Simulation summary

## orthorhombic Rb₂AsP₂ (Fmmm)
r2SCAN+rVV10 results
m_e*: 0.82 m₀

## cubic Ra₂LuBiO₆ (Fm3̄m)
r²SCAN results
highest-frequency O NQR line: 1.66 MHz

## triclinic Sb₁₇S₂₇ (P1)
r2SCAN+rVV10 results
mean Bader charge on antimony atoms: 1.28 e
mean Bader charge on sulfur atoms: -0.81 e

## trigonal CeMnIrO₆ (P3̄1c)
HSE results
calculated smallest valence-to-conduction band separation at the same k-point: 0.53 eV

## tetragonal CsMnF₄ (P4/n)
r2SCAN+U results
bulk modulus K: 42 GPa
measured: bulk modulus = 25 GPa (powder, 295 K, energy-dispersive X-ray diffraction under pressure)

## orthorhombic Ca₅P₉ (Fdd2)
r²SCAN results
ρλ along the worst axis: 113 ×10⁻¹⁶ Ω m²

## Ba3Mg7Zn4 (C2/m)
r²SCAN results
interband part of Im ε(ω) at a photon energy of 0.5 eV: 110
interband part of Im ε(ω) at a photon energy of 0.75 eV: 62
interband part of Im ε(ω) at a photon energy of 1 eV: 41
interband part of Im ε(ω) at a photon energy of 1.25 eV: 35
interband part of Im ε(ω) at a photon energy of 1.5 eV: 26
interband part of Im ε(ω) at a photon energy of 2 eV: 14

## tetragonal Ti₂CrFeIr₂Al₂ (P4̄m2)
r²SCAN results
nearest-neighbour Ti–Fe distance: 2.58 Å
nearest-neighbour Ti–Ir distance: 2.58 Å
nearest-neighbour Fe–Al distance: 2.59 Å
nearest-neighbour Ir–Al distance: 2.59 Å
nearest-neighbour Cr–Al distance: 2.65 Å

## monoclinic Ba₂SrCa₆ (C2/m)
r²SCAN results
ρλ along the worst axis: 64.8 ×10⁻¹⁶ Ω m²
spin polarization of the current: 32 %

## rhombohedral Y₂MnIr₃ (R3̄m)
r²SCAN results
ħω_p (intraband, unscreened): 3.55 eV
lowest principal unscreened plasma frequency: 3.48 eV
energy of the lowest-lying plasmon: 13.32 eV
plasmonic figure of merit −ε′/ε″ at 633 nm: 0.07
solar-weighted absorptance of an optically thick sample: 40 %
visible light transmittance of a 10 nm film: 21 %

## orthorhombic CsCaPuF₆ (Imma)
r2SCAN+U results
formation energy: -3.84 eV/atom

## GdHg3 (P63/mmc)
r²SCAN results
Hg–Hg nearest-neighbor distance: 3.13 Å
nearest-neighbour Gd–Hg distance: 3.16 Å

## rhombohedral Cs₄OsO₆ (R3̄c)
r²SCAN results
principal component of the electric field gradient at the oxygen site: 2.54 ×10²¹ V/m²
asymmetry parameter η of the O EFG tensor: 0.07
magnitude of the O quadrupole coupling constant: 1.57 MHz
highest-frequency O NQR line: 0.471 MHz

## hexagonal NbMoSe₄ (P6̄m2)
r2SCAN+rVV10 results
bulk modulus K: 47 GPa

## InTe3 (Cmcm)
r2SCAN+rVV10 results
mean Bader charge on indium atoms: 0.76 e
mean Bader charge on tellurium atoms: -0.25 e

## orthorhombic MgZr₂In₃ (Cmmm)
r²SCAN results
D(E_F): 0.39 per eV per atom

## monoclinic Sn₄SI₆ (C2/m)
r2SCAN+rVV10 results
hole eff. mass (b direction): 0.62 m₀
effective mass of holes at 7° to the bc-plane normal: 0.89 m₀
hole band mass in a direction inclined at 7° to [001]: 1.9 m₀

## monoclinic RbAuSiS₃ (C2/m)
r2SCAN+rVV10 results
formation energy: -0.89 eV/atom

## tetragonal FeGaAl (I4mm)
r²SCAN results
remark: With all its spins parallel, the crystal lies 140 meV per spin above this order in r2SCAN, which is far less than in the model. So its spins don't follow the model, and none of these values can be relied on
mean Fe spin magnetic moment including the spin polarization it induces: 0.83 Bohr magnetons

## triclinic KGeSe₃ (P1̄)
r2SCAN+rVV10 results
m_e*: 0.63 m₀

## cubic Sr₄CrNb₃O₁₂ (Im3̄m)
r2SCAN+U results
Sr-4d N(E_F) per eV per Sr atom: 0.026
Cr-3d N(E_F) per eV per Cr atom: 0.082
Nb-4d N(E_F) per eV per Nb atom: 0.91
O-2p N(E_F) per eV per O atom: 0.059

## body-centered cubic Na
r²SCAN results
avg. Bader vol. (Na): 33.5 Å3

## monoclinic KMnO₂ (P2₁/m)
r2SCAN+U shifted to the HSE06 gap results
zero-frequency electronic refractive index: 1.86
optical permittivity ε_opt: 3.46
589 nm refractive index: 1.91
zero-frequency electronic birefringence Δn(0): 0.295
optical anisotropy Δn (589 nm): 0.335
Abbe's number: 25

## cubic Sr₃Rh₄Ga₄ (I4̄3m)
r²SCAN results
nearest-neighbour Rh–Ga distance: 2.44 Å
nearest-neighbour Sr–Ga distance: 3.17 Å